Simulation summary

MACE-MPA-0+D3(BJ) (machine-learned potential) gives ZnCdIn4O8 (F-43m, No. 216) a shear modulus (Hill average) of 48.56 GPa, a Young's modulus (Hill average) of 130.3 GPa, a highest zone-centre vibration of the computed cell of 612.9 cm⁻¹, a Poisson's ratio (Hill average) of 0.342, a longitudinal speed of sound in a polycrystal of 5.498 km/s and a transverse speed of sound in a polycrystal of 2.697 km/s. r2SCAN predicts that NiIn2(101) surface (I4/mcm, No. 140) (10.3 Å film) has a work function of 4.3 eV. PBE gives a neutral cobalt antisite on the nickel site in CoNiSi4 (P4/mmm, No. 123) (24-atom cell, from the pure elements) (remark: doubtful: it includes the strain energy of another functional's geometry) a formation energy of -0.2 eV. PBE+D3(BJ) gives a 2D sheet of BiSbSeTe2 (R3m, No. 160) (3 layers) a mean distance to the nearest neighbour of 3.014 Å, a height between the outermost atoms of 26.89 Å and a mean spacing of the layers of 9.877 Å. PBE predicts that MnFeB8(110) surface (P2/m, No. 10) (10.0 Å film) (remark: doubtful) has a surface energy of 1.7 J/m2. PBE+D3 predicts that Si3Ge3N8 (R3, No. 146) has a calculated widest gap near the Fermi level of 3.094 eV and a calculated gap between filled and empty levels of 3.094 eV. PBEsol gives Br substituting for Cl in CsKHCl (P4mm) (1 in 8) a substitution energy of 0.3 eV. r2SCAN+SOC predicts that RuPdZnPb(110) surface (P4mm, No. 99) (4.6 Å film) (remark: doubtful: it includes the strain energy of another functional's geometry) has a surface energy of 0.8 J/m2. As measured, KTaO3 (Pm-3m) has a = 3.989 Å (cubic perovskite). PBEsol predicts that cubic potassium tantalum oxide has a lattice constant a of 3.987 Å. SevenNet-0 (machine-learned potential) predicts that a neutral arsenic vacancy in SrPd2As2 (I4/mmm, No. 139) (25-atom cell, from the pure elements) has a formation energy of 1.0 eV. HSE06@PBE gives hafnium zirconate(010) surface (Pmmn, No. 59) (5.4 Å film) an electron affinity of 1.7 eV. HSEsol predicts that a selenium atom occupying a nitrogen lattice site in aluminium nitride (F-43m, No. 216) (1 in 16) has a calculated gap between filled and empty levels of 0.000 eV.